According to PET-OMAD-S (machine-learned potential), ScNbSn4 in F222 has a volume of 21.3 A^3/atom.
At the rev-vdW-DF2 level, HfTiSe4 in P-3m1, #164 shows a heat of formation of -1.23 eV atom⁻¹.
According to MACE-MPA-0+D3(BJ) (machine-learned potential), Se in P3121 (+0.5% uniaxial strain along [0001]) (remark: doubtful: it relaxed to a cell whose proportions differ from the given one's by over 8%) has a volume of 28.7 A^3/atom. As measured, unstrained Se (P3221) has a volume of 27.10 Å³/atom (diffraction).
At the PBEsol level, AlInMn4B4 in Cmmm, #65 (spins ferromagnetic) shows a heat of formation of -0.35 eV atom⁻¹.
At the LDA level, a sheet of indium monotelluride (on the lattice of InSe) shows a frequency of the lowest Γ-point optical mode (negative values denote imaginary frequencies) of 30.69 cm-1.
According to Tersoff (force field), cubic gallium arsenide (+2% biaxial strain in the (110) plane, other dimensions held) has a frequency of the lowest Γ-point optical mode (negative values denote imaginary frequencies) of 329.7 cm-1.
At the SCAN level, Ru4GeSi3 in R3 (remark: doubtful: it includes the strain energy of another functional's geometry) shows a heat of formation of -0.61 eV atom⁻¹.
According to PBEsol, Ni2CoRuSi8 in P2/m, #10 (-4.5% biaxial strain in the (001) plane) has an average DOS within approximately ±0.4 eV of the Fermi level of 0.289 states/eV per atom.